Simulation summary

compound & symmetry & theory & remark & result & lab value \\
\hline
IrPRu & No. 129 & DFT (r2SCAN) & - & density 12.74 g/cm³; cohesive energy Ec 6.02 eV atom⁻¹; density of states at the Fermi level 0.728 per eV per atom & - \\
FH2KMg & No. 123 & r²SCAN+rVV10 & - & magnetic moment 0.0 μ_B/atom & - \\
BiO6RbSc2 & No. 148 & DFT (r2SCAN) & - & density 4.37 g/cm³; cohesive energy Ec 5.29 eV atom⁻¹ & - \\
vacancy-ordered double perovskite rubidium hexabromoplatinate & No. 225 & hybrid DFT (HSE06) & - & calculated smallest valence-to-conduction band separation at the same k-point 2.11 eV & - \\
α-mercurous molybdate & - & r²SCAN+rVV10 & - & calculated energy gap 1.9 eV & - \\
CsSnF3 & R3m & r²SCAN+rVV10 & - & density 4.69 g/cm³; ΔE vs. competing phases 68 meV atom⁻¹; cohesive energy Ec 4.08 eV atom⁻¹ & - \\
BaInLa4N4 & No. 65 & DFT (PBE) & - & density 6.29 g/cm³; ΔE vs. competing phases 117 meV atom⁻¹; cohesive energy Ec 5.23 eV atom⁻¹; density of states at the Fermi level 0.57 per eV per atom & - \\
CdGeLi2S4 & No. 31 & DFT (r2SCAN) & - & atomic volume 21 Å^3/atom & volume 21.10 Å³/atom (296 K, diffraction) \\
tetragonal perovskite RbTaO3 & P4mm & DFT (r2SCAN) & - & atomic volume 13 Å^3/atom & RbTaO3 (C2/m): volume 16.53 Å³/atom (diffraction) \\
N2Si2Th & No. 164 & DFT (r2SCAN) & - & formation energy -1.1 eV atom⁻¹ & - \\
copper aluminum sulfide (CuAlS2) & No. 26 & hybrid DFT (HSE06) & - & calculated energy gap 3.0 eV & CuAlS2 (I-42d): band gap 3.6 eV (direct) \\
Hg in a 800 nm thick Ga20In16N36 layer doped to 4 × 10¹⁷ cm⁻³ & - & HSE06 multiphonon and radiative capture in SRH statistics & - & log10 SRH carrier lifetime -6.05 s & - \\
tetragonal FeZr2 & - & DFT (PBE) & - & density 7.06 g/cm³; ΔE vs. competing phases 10 meV atom⁻¹; cohesive energy Ec 5.92 eV atom⁻¹; density of states at the Fermi level 0.95 per eV per atom & - \\
Al4Hf3S12 & No. 12 & r²SCAN+rVV10 & - & atomic volume 22 Å^3/atom & - \\
K2Sn2O3 & I213 & DFT (r2SCAN) & - & formation energy -1.6 eV atom⁻¹ & - \\
K3Pb2F11 & I4/m & DFT (r2SCAN) & - & atomic volume 19 Å^3/atom & - \\
GaP with 20% AlP, doped with 10^17.85 cm⁻³ Be, grown at 850 °C with anion share 0.45 and 10^−1 bar of hydrogen, annealed at 550 °C & - & VASP (PBEsol) & an upper limit & decimal logarithm of the compensation charge density in cm⁻³ 12 & - \\
Pd(100)|NiO|NiO|MgO at +0.4% strain & - & VASP (PBE+U) & - & work function 3.35 eV; ordering energy 67.2 meV; interfacial separation energy 0.795 J/m2 & - \\
PtTl2 & No. 225 & r²SCAN+rVV10 & - & formation energy -0.1 eV atom⁻¹ & - \\
vanadium diarsenide (VAs2) & No. 12 & DFT (r2SCAN) & - & atomic volume 16 Å^3/atom & - \\
potassium fluorosilicate (K2SiF6) & No. 166 & DFT (r2SCAN) & - & magnetic moment 0.0 μ_B/atom & - \\
Ag2WS4 & I-42m & r²SCAN+rVV10 & - & formation energy -0.3 eV atom⁻¹ & - \\
Hf2N2Te & No. 71 & hybrid DFT (HSE06) & - & calculated energy gap 1.6 eV & - \\
GaInAsSb on InAs at +0.25% strain, cation first & - & DFT (PBEsol) & - & magnitude of the barrier strain 0.127 % & - \\
Cs2O3Sn2 & No. 199 & DFT (r2SCAN) & - & atomic volume 26 Å^3/atom & Cs2O3Sn2 (Pnma): volume 26.63 Å³/atom (diffraction) \\
zirconium nitride fluoride (ZrNF) & No. 69 & r²SCAN+rVV10 & - & atomic volume 14 Å^3/atom & - \\
BrLiOSn & No. 11 & rev-vdW-DF2 & - & density 4.39 g/cm³; ΔE vs. competing phases 45 meV atom⁻¹ & - \\
BeCd3Te4 & No. 121 & DFT (r2SCAN) & - & atomic volume 32 Å^3/atom & - \\
Cu2HfI6 & No. 5 & r²SCAN+rVV10 & - & magnetic moment 0.0 μ_B/atom & - \\
GaSe grown at 900 °C (anion share 1) with Cd at a doping level of 10^16.5 cm⁻³ & - & VASP (PBEsol with hybrid band edges) & - & common logarithm of the number of holes per cubic centimeter 15.14; EA − EV 0.177 eV; chemical potential excess over saturation -0.523 eV & - \\
N5Ti4 & No. 87 & DFT (r2SCAN) & - & magnetic moment 0.0 μ_B/atom & - \\
SnO grown at 270 °C (anion share 1) with Na at a doping level of 10^19.7 cm⁻³ & - & our DFT code (r²SCAN) & - & common logarithm of the number of holes per cubic centimeter 19.72 & - \\